Computed values

Formula	Symmetry	System	measured	Theory	Remark	Result
RbLiGeF6	P312	-	-	r²SCAN+D3(BJ)	doubtful	hole mass (harmonic mean over directions) 8.231 m_e
Y2Fe4SnSi3	Amm2	-	-	HSE06 hybrid DFT	-	theoretical band gap 0.00 eV
SrIn2I4	C2/m	biaxial ε_∥ = -2.4%, (010) plane	-	rVV10	-	volume 41.2 Å³/atom
BaNb2O6	C2/m	-2.4% uniaxial strain along [001], other dimensions held	-	r2SCAN meta-GGA	-	lowest optical phonon at the zone centre (negative if imaginary) 80.39 cm⁻¹
HfTaAlC	P-6m2	-	-	r2SCAN meta-GGA	-	resistivity at 300 K 28.8 μΩ cm
ZrNbCGe	P-3m1	-	-	r2SCAN meta-GGA	-	theoretical band gap 0.00 eV
rock-salt TiC	Fm-3m	+1.5% uniaxial strain along [110]	unstrained TiC (Fm-3m): volume = 10.13 Å³/atom (diffraction)	MS-B86bl	-	volume 10.3 Å³/atom
NaSbN2	R-3m	-	-	GGA-PBEsol	-	shear modulus (Hill average) 75.52 GPa; Young's modulus (Hill average) 184.2 GPa; elastic constant C11 311.5 GPa; elastic constant C12 72.90 GPa; elastic constant C13 28.69 GPa
Ge2Se	P21/m	-	-	DFT-LDA	-	theoretical band gap 0.00 eV
Mg5Pd	P-62m	-	-	r2SCAN meta-GGA	without LO-TO splitting	highest zone-center phonon 312 cm-1
Sr2HgMoO6	I4/m	-	-	GGA-PBEsol	-	lowest optical phonon at the zone centre (negative if imaginary) -109.5 cm⁻¹; mean electronic relative permittivity 6.234; long-wavelength refractive index (mean over directions) 2.497
BaSO4	I41/amd	-	-	HSEsol	-	theoretical band gap 7.23 eV